## hexagonal LiYbCd (P-6m2), uniaxial strain ∥ [11-20]: -1.5%
DFT (PBEsol) results
remark: 4f levels left out
calculated band gap: 0.00 eV

## C5H4N2Se2 (P21/m), +2% biaxial strain in the (010) plane, other dimensions held
r2SCAN+rVV10 results
calculated band gap: 0.00 eV

## NaCl-type PuSb
MS1 results
calculated band gap: 0.00 eV

## rhombohedral Nb3Ru4In (R-3m), +1.5% biaxial strain parallel to (0001), zero out-of-plane strain
DFT-LDA results
calculated band gap: 0.00 eV

## triclinic Sb4As2SeS2 (P-1), ordered, space group P-1
HSEsol results
calculated band gap: 0.00 eV

## triclinic Al5GaN5As (P1), -1.2% equibiaxial strain in (001)
hybrid DFT (HSE06) results
calculated band gap: 1.91 eV

## tetragonal AgSc4AlSe8 (P-42m), uniaxial strain ∥ [100]: -1.2%
DFT-LDA results
calculated band gap: 1.61 eV

## Sc6AsP2Sb3 (C2/m), -1.5% biaxial strain in the (010) plane
DFT (r2SCAN) results
calculated band gap: 0.00 eV

## tetragonal V5MoFe4 (P4/mmm)
PBEsol+DMFT results
calculated band gap: 0.00 eV

## monoclinic Mg6Te5Se (C2/m), strained +3.6% in shear between [001] and [010]
DFT-LDA results
remark: doubtful: the gap is so narrow that the bands may be crossed or inverted
calculated band gap: 0.09 eV

## hexagonal NiS2 (P63mc), uniaxial strain ∥ [11-20]: -3.6%
HSE06+D3(BJ) results
calculated band gap: 0.00 eV
lab value: unstrained NiS2 (Pa-3): band gap = 0.27 eV

## monoclinic Rb3KZn2Pb2 (Pm), lattice parameters set to Rb3KCd2Pb2 values
HSEsol results
calculated band gap: 0.33 eV

## rhombohedral Ge2Bi2S2Te3 (R3m), -0.8% equibiaxial strain in (0001)
DFT-LDA results
calculated band gap: 0.40 eV

## CrCo3S6 (R-3)
hybrid DFT (HSE06) results
calculated band gap: 0.00 eV

## hexagonal VNiSb (P63/mmc)
PBEsol+DMFT results
calculated band gap: 0.00 eV

## trigonal W2Ti2S5Se3 (P3m1)
hybrid DFT (HSE06) results
calculated band gap: 0.00 eV

## Ca2SnPbAsP (P4mm), +3% biaxial strain in the (001) plane, other dimensions held
DFT (PBEsol) results
calculated band gap: 0.00 eV

## orthorhombic Se (C2221)
HSE06+D3(BJ) results
calculated band gap: 1.64 eV
lab value: Se (trigonal): band gap = 1.8 eV (300 K, direct)

## tetragonal Sn5SSe3Te (I4mm)
r2SCANh results
remark: doubtful
calculated band gap: 0.39 eV

## CsCl-type CoSi, uniaxial strain ∥ [001]: -1.6%
WC results
calculated band gap: 0.00 eV

## C12H10I2CdN2O4 (P-1)
MS2 results
calculated band gap: 1.95 eV

## rhombohedral GaAlO3 (R3m)
GW (G₀W₀@PBE) results
calculated band gap: 5.04 eV
lab value: GaAlO3 (alloy, R-3c): band gap = 6.45 eV (film, XPS energy-loss onset)

## triclinic LiSn2Cl5 (P1), +1% equibiaxial strain in (001)
hybrid DFT (HSE06) results
calculated band gap: 3.31 eV

## trigonal Sn2ZrS4Te2 (P-3m1), at 4 gigapascals
HSEsol results
calculated band gap: 0.00 eV

## orthorhombic TiAg6Al (Pmm2)
PBEsol+SOC results
calculated band gap: 0.00 eV

## trigonal ZrSn4S4Se6 (P3m1)
HSE06+D3(BJ) results
calculated band gap: 1.17 eV

## rhombohedral SnBi2HfO6 (R3)
hybrid DFT (HSE06) results
calculated band gap: 2.57 eV

## triclinic C10H10F2CdN6O2 (P-1)
GW (G₀W₀@r2SCAN) results
calculated band gap: 5.47 eV

## tetragonal TiW2Al2 (P4/mbm)
HSE12 results
calculated band gap: 0.00 eV

## trigonal HfSnPtSe6 (P3m1), lattice parameters set to TiSnPtSe6 values
MS1 results
calculated band gap: 0.19 eV

## tetragonal PrSCl (P4/nmm), strained +2.4% in shear between [110] and [001]
B3LYP results
calculated band gap: 2.23 eV

## tetragonal Mg4Pt3Cd (P4/mmm)
vdW-DF-cx results
calculated band gap: 0.00 eV